Al2Sn4O10(O2) (P-1) | DD-RSH-CAM with spin-orbit coupling | calculated band-gap energy: 5.6 eV
Fe7Al (Im-3m) | r2SCAN | G-modulus: 88 GPa | tensile modulus: 225 GPa
chalcopyrite ZnSiAs2 (I-42d) | Boltzmann equation in r2SCAN | relative coherence contribution to the lattice thermal conductivity at 300 K (BTE, r2SCAN): 0.72 % | r2SCAN Boltzmann-transport lattice thermal conductivity anisotropy (highest/lowest direction) at 300 K: 1.08 | r2SCAN BTE phonon thermal conductivity κph in the direction of poorest heat conduction at 300 K: 20.90 W m-1 K-1 | mean ratio of phonon line width to phonon frequency at 300 K (DFT-BTE, r2SCAN): 0.46 % | κl,avg at T = 300 K (r²SCAN): 22.01 W m-1 K-1; vs expt.: thermal conductivity 14 W/(m K) (300 K)
scheelite-type lithium yttrium double molybdate (1 1 4) (I-4) | r2SCAN (remark: perhaps lowered by a distortion) | E_surf: 0.6 J m-2
Mg4Ni (I4/m) | r2SCAN+rVV10 | calculated band-gap energy: 0.0 eV
BaSrNiWO6 (F-43m) | r2SCAN+U | magnetic moment: 0.0 Bohr magnetons per atom
tin hexaselenohypodiphosphate (P21/c) | perturbation theory (r2SCAN) | ion-clamped dielectric constant passed to AMSET: 10.0
rutile palladium(IV) oxide | r2SCAN | magnetic moment: 0.1 Bohr magnetons per atom
Er2TeSe (R3m) | r2SCAN+rVV10 | density: 8.95 g/cc | energy relative to competing phases: -24 meV per atom | Fermi-level density of states: 0.09 per eV per atom
SrPd2Bi2 (P21/m) | r2SCAN+rVV10 | atomic volume: 25 Å³ per atom
Ag6ZnSn (Amm2) | r2SCAN | atomic volume: 18 Å³ per atom
Ba2Ti6O11N2 (Cm) | r2SCANh | magnetic moment: 0.0 Bohr magnetons per atom
AgCd2AlSe4 (Pmn21) | r2SCAN | formation energy per atom: -0.8 eV per atom
HgZn3Te4 (I-42m), temperature: 300 | r2SCAN+rVV10 | maximum directional lattice thermal conductivity at 300 K from the Boltzmann transport equation with r2SCAN: 2.95 W m-1 K-1 | Tr(κL)/3 of the isotopically pure material at 300 K (BTE, r2SCAN functional): 2.86 W m-1 K-1 | τ_4ph⁻¹/τ_tot⁻¹ for heat-carrying modes (r2SCAN-BTE, T = 300 K): 23.1 % | phonon mean free path at which the normalized cumulative κL reaches 0.5 (BTE with r2SCAN, T = 300 K): 62.0 nm | phononic thermal conductivity κph parallel to the crystallographic a axis at 300 K from the BTE at the r2SCAN level: 2.95 W m-1 K-1 | κ_lat,b (300 K, BTE, r2SCAN): 2.95 W m-1 K-1
NaCl-type yttrium monoarsenide | r2SCAN | density: 5.51 g/cc | energy relative to competing phases: -292 meV per atom | cohesive energy of the solid: 5.31 eV per atom | Fermi-level density of states: 0.08 per eV per atom; vs expt.: density 5.59 g/cm³ (298 K), cohesive energy 1043 kJ/mol (heats of formation)
Ag3ZnIn (P21/m) | r2SCAN | K0: 91 GPa
AgCd2AlTe4 (I-42m) | HSE06+D3 | atomic volume: 31 Å³ per atom
Er2ZnGe3 (Pnma) | r2SCAN | formation energy per atom: -0.7 eV per atom
KTbO2 (P63/mmc) | r2SCAN+rVV10 | formation energy per atom: -3.1 eV per atom
germanium ditelluride (I-42d) | r2SCAN | density: 5.04 g/cc | energy relative to competing phases: 8 meV per atom | cohesive energy of the solid: 2.85 eV per atom
Bi3InS6 (R3m) | AMSET without the carriers' screening of phonons (r2SCAN's bands fitted to HSE06's, with spin-orbit coupling) | μn at 300 K from AMSET: 74 cm²/(V s) | maximum n-type power factor at 300 K (AMSET): 2.7 μW/(cm K²) | Seebeck coefficient calculated with AMSET at 300 K and an electron concentration of 10¹⁹ cm⁻³: -168 uV/K | maximum n-type thermoelectric figure of merit at 300 K for an assumed κL: 0.08 | electron drift mobility along the second-best axis at T = 300 K from AMSET: 106 cm²/(V s) | electron POP scattering rate at 300 K (undoped crystal): 64.5 per ps
HfZrCu2Ga2 (P-6m2) | r2SCAN | K0: 136 GPa
RbBa2Bi2O7 (I4mm) | r2SCAN | atomic volume: 17 Å³ per atom
Sn3WO6 (R-3) | r2SCAN (remark: without LO-TO splitting) | highest phonon wavenumber at q = 0 (without LO–TO splitting): 748 cm⁻¹